Cd0.375Zn0.625S in P63mc, random alloy by r²SCAN+rVV10 => volume per atom 21.3 Å³/atom
Cr0.25Ti0.75B2 in No. 191, random mixed crystal by DFT (r2SCAN) => volume per atom 8.3 Å³/atom
Bi2CoMnO6 in No. 15 by r²SCAN+U => volume per atom 11.9 Å³/atom
β-As2Te3 in No. 166 by r²SCAN+rVV10 => volume per atom 28.3 Å³/atom [measured: As2Te3 (C2/m): volume = 28.45 Å³/atom (diffraction)]
LaV0.125Y0.875O3 in No. 62, random mixed crystal by r²SCAN+U => volume per atom 14.9 Å³/atom
stannite Ag2CdGeSe4 by r²SCAN+rVV10 => volume per atom 26.0 Å³/atom
HgSe0.881Te0.119 in P3221, random alloy by r²SCAN+rVV10 => volume per atom 26.7 Å³/atom
IrAl0.5Y0.5 in Pm-3m, random alloy by DFT (r2SCAN) => volume per atom 16.7 Å³/atom